DFT results

[DFT-PBEsol] InScTe2 (R3m, No. 160): volume = 29.2 Å³/atom
[DFT-PBEsol] Zn2Au2YMg (P-3m1, No. 164): volume = 18.5 Å³/atom
[SevenNet-0 (machine-learned potential)] ordered PbSe0.5S0.5 (R-3m, No. 166), superlattice with a 1 + 1 repeat: volume = 28.6 Å³/atom
[DFT-r2SCAN] aluminium diboride (P6/mmm, No. 191): volume = 8.5 Å³/atom
[DFT-r2SCAN] platinum(IV) selenide (Pa-3, No. 205): volume = 19.7 Å³/atom; vs measured: PtSe2 (P-3m1): volume 20.18 Å³/atom (diffraction)
[DFT-PBEsol] γ′-AlCu3: volume = 11.9 Å³/atom
[MACE-MPA-0 (machine-learned potential)] Ga2In2PAs3 (Pmm2): volume = 25.9 Å³/atom
[DFT-HSE06] ordered Mo1.5W1.5Si (R-3, No. 148), superlattice with a 2 + 2 repeat: volume = 14.6 Å³/atom
[MACE-MPA-0 (machine-learned potential)] MnNb2Zr (P4/mmm, No. 123): volume = 17.6 Å³/atom
[DFT-PBEsol] Ba2Ag2BiSb (P-3m1), 2 + 2 superlattice: volume = 31.1 Å³/atom
[DFT-PBEsol] chalcopyrite TlCuSe2: volume = 25.1 Å³/atom; vs measured: volume 24.81 Å³/atom (diffraction)
[DFT-PBEsol] lead diselenide (Pnnm, No. 58): volume = 30.8 Å³/atom
[DFT-PBEsol] MnRuAs4 (P2/m): volume = 16.0 Å³/atom
[PET-OMat-S (machine-learned potential)] SnCr5 (Cmmm, No. 65): volume = 13.0 Å³/atom
[SevenNet-l3i5 (machine-learned potential)] Cu3FeSe2S2 (Cmm2), 1 + 1 superlattice: volume = 20.7 Å³/atom
[PET-OMat-S (machine-learned potential)] Al2S2Te (I41md): volume = 26.3 Å³/atom
[DFT-PBEsol] Li2RbTlTe2 (P4mm, No. 99): volume = 29.9 Å³/atom
[PET-OMat-S (machine-learned potential)] Cu2Ir4TiZr (P4/mmm, No. 123), superlattice with a 2 + 2 repeat: volume = 14.6 Å³/atom
[DFT-HSE06] ordered Al0.5Ga0.5N (R3m, No. 160), superlattice with a 2 + 2 repeat: volume = 10.9 Å³/atom
[DFT-r2SCAN] InZr2N (R-3m, No. 166) (remark: doubtful): volume = 17.5 Å³/atom
[DFT (LDA)] Sr3NBi (P6_3/mmc, No. 194): volume = 27.5 Å³/atom
[rSCAN] Al5Mo (P6_322, No. 182): volume = 15.1 Å³/atom; vs measured: volume 15.43 Å³/atom (diffraction)
[DFT-HSE06] Sn2ZnMgSb4 (I-4, No. 82), superlattice with a 3 + 3 repeat: volume = 33.2 Å³/atom
[rMS-RPBEl] TaZrC2 (R-3m, No. 166), superlattice with a 1 + 1 repeat: volume = 12.0 Å³/atom